Computed values

Experimentally, Li8PbO6 (R-3) has a volume of 9.24 Å³/atom (diffraction). With DFT-PBE, we obtain for Li8PbO6 (R-3) a cell volume per atom of 9.8 Å³/atom. In experiments on BaO (Fm-3m), the density is 5.992 g/cm³ (rock salt, 298 K, X-ray density) and a = 5.524 Å. Calculations on rocksalt BaO with DFT-r2SCAN yield a density of 5.890 g cm⁻³, a mean distance to the closest neighbouring atom of 2.785 angstrom, a lattice parameter a of 5.571 angstrom and an average of the 6 shortest interatomic distances from the O site of 2.785 angstrom. Calculations on Cs5Mn2FeO6 (I-42d) with DFT-r2SCAN yield a theoretical lowest unoccupied minus highest occupied band energy on the Brillouin-zone sampling grid (can exceed the band gap, 0 if smaller than 0.1 eV) of 0.82 eV. Calculations on a 2D sheet of ordered Al0.625Ga0.375Te0.5Se0.5 (+0.8% biaxial strain in its plane) with DFT-PBEsol yield a theoretical band-gap energy of 1.29 eV. With DFT-PBE, we obtain for Ta5W2C7 (R-3m) (+2.25% biaxial strain in the (0001) plane) a DOS within ~0.4 eV of E_F of 0.380 states/eV per atom, an elastic strain energy of 19.58 meV/atom and an average of the two in-plane principal stresses (tension taken as positive) of 12.37 GPa. Calculations on MnFeCo (I4mm) (-2% uniaxial strain along [110]) with DFT-PBEsol (remark: doubtful) yield a magnetization M of 0.31 μ_B/atom. When unstrained ZnGa2S4 (defect chalcopyrite, I-4) is measured, a = 5.274, c = 10.44 Å (298 K, structure uncertain) and the density is 3.8 g/cm³ (structure assignment uncertain). With DFT-r2SCAN, we obtain for defect chalcopyrite ZnGa2S4 (I-4) (+1% biaxial strain in the (001) plane) a lattice parameter a of 5.360 angstrom, a c-axis lattice parameter of 10.29 angstrom, a density of 3.742 g cm⁻³, a mean distance to the closest neighbouring atom of 2.294 angstrom, a min. Ga–1NN distance of 2.284 angstrom and a distance from Ga to its farthest first-shell neighbor of 2.292 angstrom. With optB88-vdW, we obtain for Mg3PAs (Cmme) (-1.2% uniaxial strain along [001]) (remark: doubtful: the cell isn't fully relaxed) a uniaxial stress (tension positive) of -0.990 GPa. Calculations on ordered In0.75Ga0.25Te (P3m1) with MACE-MPA-0+D3(BJ) (machine-learned potential) yield a lowest zone-center optical phonon frequency (negative if imaginary) of 16.00 cm-1. With DFT-PBE, we obtain for hcp Sc (P6_3/mmc) a lowest zone-center optical phonon frequency (negative if imaginary) of 130.4 cm-1. Calculations on SrZrPt2Bi2 (R3m) (+2.25% biaxial strain in the (0001) plane) with DFT-PBEsol yield a lattice parameter a of 4.776 angstrom, a c-axis lattice parameter of 23.37 angstrom, a density of 10.65 g cm⁻³, a mean distance to the closest neighbouring atom of 2.773 angstrom, a min. Sr–1NN distance of 3.068 angstrom and a distance from Sr to its farthest first-shell neighbor of 3.425 angstrom. Calculations on MgGeC2N4 (C2/m) with PET-OMAD-S (machine-learned potential) yield a compression modulus of 95 GPa. With B3LYP, we obtain for ordered Sn0.25Si0.75 (P3m1) a theoretical band-gap energy of 1.37 eV. With DFT-PBE, we obtain for BaPbHf2O6 (Pm) a theoretical band-gap energy of 3.77 eV. As measured, Si0.5Ge0.5 (alloy, amorphous) has an optical gap of 1.43 eV (film, hydrogenated a-Si,Ge:H, about 50 at.% Ge, magnetron sputtered, Tauc plot). Calculations on wurtzite SiGe (P63mc) with GW (G₀W₀@PBEsol) yield a theoretical band-gap energy of 0.86 eV. With MACE-MPA-0+D3(BJ) (machine-learned potential), we obtain for MgSnO2 (P4mm) a cell volume per atom of 17.1 Å³/atom.